Simulation summary

anti-CdI2-type Ti₂O (P3̄m1), S dopant on an O site (S_O), 1 in 9 | r2SCAN meta-GGA | a 2.996 Å | unit-cell edge length c 4.849 Å | avg. dopant–NN distance (6 neighbors) 2.272 Å | per-atom volume change ΔV/V_0 3.791 %
intermetallic W₂Ag₂CuAl₃ (P4mm), vanadium dopant on a W site (next to 4 Ag, 4 Al and 4 Cu), 1 in 8 | r2SCAN meta-GGA | a 3.801 Å | unit-cell edge length c 8.402 Å | avg. dopant–NN distance (12 neighbors) 2.763 Å | per-atom volume change ΔV/V_0 0.172 %
barium chromium oxide Ba₃Cr₂O₈ (R3̄m) | r2SCAN meta-GGA | a 5.743 Å | unit-cell edge length c 21.38 Å [experimental value: a = 5.745, c = 21.388 Å (296 K, diffraction)]
2H-CuScO₂ (P6₃/mmc), vanadium dopant on a Cu site, 25% V | r2SCAN meta-GGA | a 3.208 Å | unit-cell edge length c 11.48 Å | avg. dopant–NN distance (2 neighbors) 1.930 Å | per-atom volume change ΔV/V_0 0.621 %
NbW4CN4 (P3m1), B substituting for N (site 2 of 4), 1 in 16 | r2SCAN meta-GGA | a 2.902 Å | unit-cell edge length c 14.30 Å | avg. dopant–NN distance (6 neighbors) 2.201 Å | per-atom volume change ΔV/V_0 0.408 %
KNbO3 (Pm), Ir substituting for Nb, 1 in 6 | DFT (PBEsol) | a 3.968 Å | length of lattice vector b 3.967 Å | unit-cell edge length c 3.968 Å | avg. dopant–NN distance (6 neighbors) 1.958 Å | per-atom volume change ΔV/V_0 -2.545 %
SrSiO₃ (Pm3̄m), Nb dopant on a Si site (Nb_Si), 25% Nb | r2SCAN meta-GGA | a 3.761 Å | avg. dopant–NN distance (6 neighbors) 2.023 Å | per-atom volume change ΔV/V_0 8.680 %
Cu₂OCl₂ (Fddd) | r2SCAN meta-GGA (remark: doubtful) | a 7.564 Å | length of lattice vector b 9.606 Å [experimental value: a = 7.448, b = 9.599, c = 9.689 Å (293 K, diffraction, on the paper's own axes)]
beryllium cadmium zinc telluride BeCd₃Zn₂Te₆ (P1) | DFT (PBEsol) | a 4.343 Å | length of lattice vector b 7.194 Å | unit-cell edge length c 11.63 Å
In5AlP6 (Pmm2) | r2SCAN meta-GGA | a 4.120 Å | length of lattice vector b 12.38 Å | unit-cell edge length c 5.821 Å
hafnium ruthenium germanide Hf₃Ru₄Ge (Pmmm), As dopant on a Ge site (As_Ge), 1 in 4 | r2SCAN meta-GGA | a 3.239 Å | length of lattice vector b 4.450 Å | unit-cell edge length c 8.915 Å | avg. dopant–NN distance (14 neighbors) 2.905 Å | per-atom volume change ΔV/V_0 0.251 %
Tl2CuNiF6 (P4/mmm), Zn substituting for Tl, 1 in 6 | DFT (PBEsol) (remark: not the ground state) | a 3.942 Å | unit-cell edge length c 8.847 Å | per-atom volume change ΔV/V_0 1.890 %
Ga2AlSb3 (Cc), P substituting for Sb (site 1 of 3), 16.7% P | r2SCAN meta-GGA | a 7.384 Å | length of lattice vector b 12.79 Å | unit-cell edge length c 7.382 Å | avg. dopant–NN distance (4 neighbors) 2.417 Å | per-atom volume change ΔV/V_0 -5.778 %
intermetallic Ni₃InSn₅ (P6/mmm) | r2SCAN meta-GGA | a 5.170 Å | unit-cell edge length c 8.111 Å
Ga₄PAs₂Sb (Pm) | r2SCAN meta-GGA | a 7.019 Å | length of lattice vector b 4.055 Å | unit-cell edge length c 7.027 Å
indium gallium arsenide In₂GaAs₃ (Cmc2₁) | HSE06 hybrid DFT | a 4.205 Å | length of lattice vector b 21.92 Å | unit-cell edge length c 6.915 Å | D_calc 5.462 g/cc | ⟨d_NN⟩ 2.549 Å | shortest interatomic distance 2.464 Å
La2AsTe (R-3m), Pb substituting for As, 14.3% Pb | r2SCAN meta-GGA | a 4.482 Å | unit-cell edge length c 22.42 Å | avg. dopant–NN distance (6 neighbors) 3.192 Å | per-atom volume change ΔV/V_0 1.726 %
intermetallic Ti₃TaRu₂ (P4/mmm), Nb dopant on a Ta site (Nb_Ta), 1 in 4 | r2SCAN meta-GGA | a 3.071 Å | unit-cell edge length c 9.802 Å | avg. dopant–NN distance (14 neighbors) 2.989 Å | per-atom volume change ΔV/V_0 0.016 %
cadmium selenide CdSe (Pmmn), S dopant on a Se site (S_Se) (site 1 of 2), 1 in 12 | r2SCAN meta-GGA | a 4.331 Å | length of lattice vector b 13.42 Å | unit-cell edge length c 6.384 Å | avg. dopant–NN distance (4 neighbors) 2.546 Å | per-atom volume change ΔV/V_0 -1.544 %
ordered Mg₀.₂₅Cd₀.₇₅Te (Pmm2), Ga dopant on a Cd site (Ga_Cd) (site 1 of 2), 1 in 12 | r2SCAN meta-GGA | a 4.627 Å | length of lattice vector b 9.238 Å | unit-cell edge length c 6.533 Å | avg. dopant–NN distance (4 neighbors) 2.802 Å | per-atom volume change ΔV/V_0 0.115 %
TlSe-type InKS₂, Si dopant on an In site (Si_In), 1 in 8 | r2SCAN meta-GGA | a 7.792 Å | unit-cell edge length c 6.707 Å | avg. dopant–NN distance (4 neighbors) 2.160 Å | per-atom volume change ΔV/V_0 -0.682 %
lanthanum rhodium gold antimonide La₂Rh₃AuSb₄ (C222), Ca dopant on a La site (Ca_La), 1 in 6 | r2SCAN meta-GGA | a 6.539 Å | length of lattice vector b 6.553 Å | unit-cell edge length c 10.44 Å | avg. dopant–NN distance (18 neighbors) 3.552 Å | per-atom volume change ΔV/V_0 -0.210 %
Hg₂Cd₄S₃Se₃ (Pmm2), P dopant on a Se site (P_Se) (site 1 of 3), 1 in 6 | r2SCAN meta-GGA | a 4.210 Å | length of lattice vector b 4.208 Å | unit-cell edge length c 18.28 Å | avg. dopant–NN distance (4 neighbors) 2.520 Å | per-atom volume change ΔV/V_0 -1.078 %
beryllium mercury zinc telluride BeHgZn₂Te₄ (I4̄), Cd dopant on a Zn site (Cd_Zn) (site 2 of 2), 1 in 10 | r2SCAN meta-GGA | a 6.133 Å | unit-cell edge length c 12.23 Å | avg. dopant–NN distance (4 neighbors) 2.826 Å | per-atom volume change ΔV/V_0 1.016 %